DFT results

At the MS1 level, Mo2Nb4Ta3 (P-3m1, no. 164) shows a heat of formation of -0.06 eV/atom.

Experimentally, unstrained CaC2 (P-1) has a volume of 16.32 Å³/atom (diffraction). According to PET-OMAD-S (machine-learned potential), CaC2 (I4/mmm) (-3.6% biaxial strain in the (110) plane) has a mean atomic volume of 14.5 A^3/atom.

At the DFT-PBEsol level, ScSi4V2 (I4/mmm, no. 139) (at 8 GPa) shows a DOS near EF (about ±0.2 eV) of 0.614 states/eV per atom.

According to PET-OMAD-S (machine-learned potential), In8P7Sb (P-4m2, no. 115) (on the lattice of In8As7Sb) has a single-crystal elastic constant C44 of 35.67 GPa, a Poisson's ratio νH in the Hill approximation of 0.203, an aggregate compressional wave velocity VP of 4.098 km/s, a polycrystalline shear wave velocity of 2.501 km/s and an elastic Debye temperature θD of 267.6 K.